DFT results

Au₂MoO₄ [P4/nbm, no. 125] | HSE | computed minimum direct band gap 1.77 eV
AlCl₄In [P2₁/c, no. 14] | HSE | computed minimum direct band gap 5.06 eV | computed band gap with SOC 4.98 eV
Cu₂O₄Sr [I4₁/a, no. 88] | HSE | computed minimum direct band gap 2.34 eV | density 5.52 g/cm³ | energy above the convex hull of competing phases 33 meV per atom
BaO₅Sn₂ [C2/c, no. 15] | HSE | computed minimum direct band gap 3.16 eV | computed band gap with SOC 3.14 eV | density 5.72 g/cm³ | energy above the convex hull of competing phases 40 meV per atom
Cs₂S₄SnZn [Fddd, no. 70] | HSE | computed minimum direct band gap 3.65 eV | computed band gap with SOC 3.61 eV
Bi2O2(SO4) [C2/c] | HSE | computed minimum direct band gap 4.34 eV
O₄SbV [I4₁/amd, no. 141] | HSE | computed minimum direct band gap 2.41 eV
F₃PbTl [Pnma, no. 62] | HSE | computed minimum direct band gap 3.87 eV | density 7.36 g/cm³ | energy above the convex hull of competing phases 35 meV per atom
CsN₄O₂Pa₃ [P3̄m1, no. 164] | r²SCAN | computed minimum direct band gap 1.53 eV
AgBa₈Bi₈Cl₃₉ [P2, no. 3] | HSEsol | computed minimum direct band gap 0.92 eV | density 3.89 g/cm³
AgBeGaTe₃ [Cc, no. 9] | HSE | computed minimum direct band gap 2.18 eV | computed band gap with SOC 1.53 eV
Ac₂PbS₇Sc₂ [Cmc2₁, no. 36] | r²SCAN+rVV10 | computed minimum direct band gap 1.82 eV
MgO₆PbTe [P3̄1c, no. 163] | HSE | computed minimum direct band gap 2.98 eV | computed band gap with SOC 2.95 eV
AgS₂Tm [I4₁md, no. 109] | HSE (remark: 4f levels left out) | computed minimum direct band gap 3.20 eV
CdGeIn₃N₅ [C222₁, no. 20] | HSE | computed minimum direct band gap 0.90 eV | computed band gap with SOC 0.87 eV
Al₄As₂Se₄Zn [C222, no. 21] | HSE | computed minimum direct band gap 2.62 eV
fergusonite LaNbO₄ | HSE | computed minimum direct band gap 5.42 eV; vs lab value: optical gap 4.35 eV (from a fit that allows for excitons, at an unstated temperature, by diffuse reflectance, on a powder)
IRb [Cmcm, no. 63] | HSE | computed minimum direct band gap 4.79 eV; vs lab value: IRb (rocksalt, Fm-3m): band gap 6.1 eV
Al₂CdP₄Si [Pmn2₁, no. 31] | HSE | computed minimum direct band gap 2.64 eV | computed band gap with SOC 2.41 eV
AuI₁₂LiSc₆ [R3̄, no. 148] | HSE | computed minimum direct band gap 1.28 eV
P₁₂Si₁₀Ti [P3m1, no. 156] | HSE | computed minimum direct band gap 1.14 eV
Bi₃Br₇S [P3m1, no. 156] | HSE | computed minimum direct band gap 3.15 eV
GaTe₂Tl [I4/mcm, no. 140] | HSE | computed minimum direct band gap 0.90 eV | computed band gap with SOC 0.70 eV; vs lab value: band gap 0.84 eV (thermal gap from electrical transport)
Zr2SnO6 [P42/mnm] | HSE | computed minimum direct band gap 4.34 eV
Ba₃O₆Y₂ [I4/mmm, no. 139] | HSE | computed minimum direct band gap 3.99 eV
Br₆Cl₂₆Mg₁₅Os [R3̄m, no. 166] | HSE | computed minimum direct band gap 3.76 eV | computed band gap with SOC 3.45 eV
YTeCl [Pnma] | HSE | computed minimum direct band gap 2.46 eV
AlBeF₅ [P4/n, no. 85] | HSE | computed minimum direct band gap 10.86 eV
Li₂O₁₃Si₆ [P2₁/c, no. 14] | HSE | computed minimum direct band gap 7.26 eV
Ge₂N₈SiTiZn₄ [P2, no. 3] | HSE | computed minimum direct band gap 4.09 eV
F₃Ni [R3̄, no. 148] | r²SCAN+U | computed minimum direct band gap 1.59 eV
karrooite (MgO₅Ti₂) | r²SCANh | computed minimum direct band gap 4.24 eV | density 3.69 g/cm³ | energy above the convex hull of competing phases -2 meV per atom; vs lab value: band gap 3.4 eV (pseudobrookite), density 3.66 g/cm³